First-principles data

Na2NiGeO4 (No. 7) / PBE+U / cell volume per atom 13.8 Å³/atom
In4PAs2Sb (P3m1), P3m1 order with 30% unlike pairs / r2SCAN / cell volume per atom 29.4 Å³/atom
RuNiGe2 (No. 11) / rSCAN / cell volume per atom 14.1 Å³/atom
AgAlTe2 (I-42d) / PET-OMat-S (machine-learned potential) / cell volume per atom 31.5 Å³/atom; vs observed: volume = 29.31 Å³/atom (diffraction)
In5Ga2PAs6 (No. 160), biaxially strained by -1.5% in the (0001) plane / GFN1-xTB (tight binding) / cell volume per atom 25.6 Å³/atom
Sr2MnFeO6 (P4/mmm) / SevenNet-l3i5 (machine-learned potential) / cell volume per atom 11.9 Å³/atom
LaPbAlNbO6 (No. 216), biaxially strained by +1% in the (111) plane / PBE / cell volume per atom 12.4 Å³/atom
SnGe5Si2 (R3m), -0.75% biaxial strain in the (0001) plane / PBE / cell volume per atom 24.1 Å³/atom
cubic Laves phase HfNi2 / PBEsol / cell volume per atom 13.3 Å³/atom; vs observed: volume = 13.72 Å³/atom (diffraction)
IrCoNi2Si4 (No. 6), biaxially strained by +1.2% in the (001) plane / GFN1-xTB (tight binding) (remark: doubtful: it relaxed to a cell whose proportions differ from the given one's by over 8%) / cell volume per atom 13.9 Å³/atom
tin ditelluride (SnTe2) (No. 122) / PBE+D3 / cell volume per atom 37.9 Å³/atom
HgZn3S3Te (No. 8), uniaxially strained by +0.75% along [001] / MACE-MPA-0 (machine-learned potential) / cell volume per atom 24.0 Å³/atom
Hf2SnSiO8 (No. 119), uniaxially strained by +2.4% along [110] / PET-OMAD-S (machine-learned potential) / cell volume per atom 11.9 Å³/atom
Ti3Fe5 (No. 229), biaxially strained by -1% in the (001) plane / EAM (force field) / cell volume per atom 13.2 Å³/atom
Ta2Rh (No. 140) / PET-OMAD-S (machine-learned potential) / cell volume per atom 16.6 Å³/atom
Sn2SiC (R3m) / rVV10 / cell volume per atom 21.4 Å³/atom
V17MnGa2Ge4 (No. 25) / PBE / cell volume per atom 13.4 Å³/atom
In6P4SbAs (Cm) / PBEsol / cell volume per atom 27.2 Å³/atom
In2AlGaP3As (No. 38) / LDA / cell volume per atom 22.8 Å³/atom
Ti4MoN5 (No. 187) / PET-OMat-S (machine-learned potential) / cell volume per atom 9.9 Å³/atom
zinc blende Si0.5Ge0.5 (No. 216) / PBEsol / cell volume per atom 21.5 Å³/atom
ordered W0.5Mo0.5Se2 (No. 11), uniaxially strained by -1.2% along [100] / LDA / cell volume per atom 20.0 Å³/atom
Pb2ZrSnO6 (No. 107), biaxially strained by +0.5% in the (001) plane / LDA / cell volume per atom 13.8 Å³/atom
B4NPAs2 (No. 25), under 6 GPa pressure / GFN1-xTB (tight binding) / cell volume per atom 12.6 Å³/atom